First-principles data

Formula; Space group; System; Theory; Remark; Result; experiment
trigonal ZrHf2Se6; P-3m1; substitutional phosphorus on the selenium site (PSe) (site 2 of 3), 16.7% P doping; DFT-LDA; doubtful; "total spin magnetic moment of the cell 0.013 Bohr magnetons; highest spin magnetic moment among all atomic sites 0.005 Bohr magnetons"; -
PdPtSe2TeS; -; two-dimensional crystal; MS2; doubtful: it includes the strain energy of another functional's geometry; mixing enthalpy ΔH_mix with respect to PtPdSe2S2 and PtPdSe2Te2 in the same 2D structure 8.535 meV per atom; -
monoclinic VWTa2O8; P2/m; -; DFT (PBEsol); -; total magnetic moment per atom 0.1 μB per atom; -
rhombohedral In2SeS; R3m; two-dimensional crystal, 1-layer; PBE+D3(BJ); -; calculated direct band gap 1.809 eV; -
chalcopyrite copper indium selenide(110) surface; -; film thickness 8.2 Å; DFT-LDA; doubtful: it includes the strain energy of another functional's geometry; surface energy 0.5 J m-2; -
tetragonal titanium diantimonide(101) surface; I4/mcm; film thickness 10.8 Å; r2SCAN meta-GGA; -; density of states N(E) averaged over approximately E_F ± 0.2 eV 0.526 states/eV per atom; -
ZrHfO3Te; -; neutral oxygen-site vacancy (VO) (site 3 of 3) in a sheet, 24-atom supercell; HSE06@PBE; doubtful; ionization potential 4.8 eV; -
cubic disilver oxide(111) surface; -; film thickness 8.1 Å; PBE+D4; -; E_vac − E_CBM 4.6 eV; -
monoclinic aluminum orthotantalate(100) surface; C2/m; film thickness 11.6 Å; HSE06@PBE; -; ionization potential 8.9 eV; -
monoclinic Mg2GeSiN4; Pc; neutral nitrogen-site vacancy (VN) (site 3 of 4), 32-atom supercell; revPBE+D3(BJ); -; "total spin magnetic moment of the cell 1 Bohr magnetons; highest spin magnetic moment among all atomic sites 0.138 Bohr magnetons"; -
monoclinic Ge2SSe; P2_1/m; two-dimensional crystal, 3-layer slab; LAK; -; ionization potential 4.8 eV; Ge2SSe (alloy, Pnma): ionisation energy = 5.6 eV (XPS)
monoclinic Cd2As3P; C2; -; DFT (PBEsol); -; "transverse wave speed c_T in a polycrystalline solid 1.990 km s⁻¹; θ_D^el 229.7 K"; -
tetragonal AlZnV2(110) surface; P4/mmm; film thickness 3.7 Å; DFT (PBEsol); -; surface energy 1.9 J m-2; -
monoclinic Bi3SbTe6; Pm; -; DFT-LDA; doubtful: it includes the strain energy of another functional's geometry; Bi2Te3–Sb2Te3 mixing energy (R-3m endmembers as reference) 1.427 meV per atom; -
orthorhombic WNbSi4; Cmmm; -; DFT (PBE); -; density of states N(E) averaged over approximately E_F ± 0.2 eV 0.259 states/eV per atom; -
Sc4CN3; Pm-3m; -; DFT (PBE); -; incompressibility 186 GPa; -
orthorhombic calcium ruthenium trioxide(100) surface; Pnma; film thickness 11.1 Å; HSE06 hybrid DFT; -; total magnetic moment per atom 0.4 μB per atom; -
HfTa2C3; I4/mmm; P substituting for C (next to 4 Hf and 2 Ta), 1 in 15; r²SCAN+D3(BJ); -; ΔE_sub 2.0 eV; -
triclinic ZnHgCd3Te5; P1; -; PET-OMAD-S (machine-learned potential); -; V/N 33 Å³/atom; -
hexagonal NbHfCN; P-6m2; -; DFT (PBEsol); -; "cell length a 3.103 angstrom; c 10.76 angstrom"; -
delta-TiH2; Fm-3m; (110) surface, 9.3 Å film; RPBE; doubtful: it includes the strain energy of another functional's geometry; surface energy 1.6 J m-2; -
monoclinic BiSbS3; P2_1/m; two-dimensional crystal, 2-layer slab; LDA (VWN); doubtful; hole effective mass (harmonic mean over directions) 1.515 mₑ; -
tetragonal ZnNaAs; P4/nmm; substitutional lead on the zinc site (PbZn), site fraction 1/8; DFT (PBEsol); -; ΔE_sub 1.9 eV; -
trigonal AlB2P2As(11-20) surface; P3m1; film thickness 5.0 Å; r2SCAN meta-GGA; doubtful: it includes the strain energy of another functional's geometry; surface energy 0.9 J m-2; -